When In2NaSbTe2 in I-4m2 is calculated with TM, the orientationally averaged effective hole mass (harmonic average) is 0.272 m_e.
When GaInS2Se in Cm is calculated with HLE17, the electron band mass is 0.29 m_e.
When LaGaSeS in Pm is calculated with DFT-HSE06, the calculated bandgap is 1.1 eV.
We ran DFT-HSE06 on In3PdIr2 in P4/mmm and found that its density of electronic states g(E) within roughly 0.4 eV on either side of the Fermi level is 0.203 states/eV per atom.
We ran DFT-r2SCAN on Sn2CdBeSb4 in I-4 and found that its average volume per atom is 31 Å3/atom.
When ScBiSe3 in P21/m is calculated with DFT-PBEsol, the electron band mass is 0.54 m_e.
We ran DFT-HSE06 on SrLa2S2F4 in I4/mmm (+0.5% biaxial strain in the (001) plane) and found that its calculated Eg (direct) is 2.750 eV, its energy difference ΔE with respect to the unstrained lattice is 0.427 meV atom⁻¹ and its average in-plane stress (tensile positive) is 0.755 GPa.
We ran TM on In3As2S in P-3m1 and found that its average volume per atom is 22 Å3/atom.
We ran AM05 on MnV3Ti2 in R-3m and found that its density of electronic states g(E) within roughly 0.2 eV on either side of the Fermi level is 1.260 states/eV per atom.
When CaInSI in R3m is calculated with r2SCAN+rVV10, the highest Γ-point phonon frequency of the simulation cell is 245.5 cm⁻¹.
When Ru2CaSiGe in I4mm is calculated with DFT-HSE06, the density of electronic states g(E) within roughly 0.2 eV on either side of the Fermi level is 0.207 states/eV per atom, the G_VRH is 65.82 GPa, the polycrystalline Young's modulus (Hill) is 165.6 GPa, the elastic modulus C11 is 226.2 GPa, the elastic modulus C12 is 78.24 GPa and the elastic modulus C13 is 70.84 GPa.
When Al2SrO4 in P21/m is calculated with DFT-HSE06, the calculated bandgap is 6.4 eV. As measured, Al2SrO4 (P21) has an optical gap of 6.5 eV (onset of fundamental absorption in VUV spectra).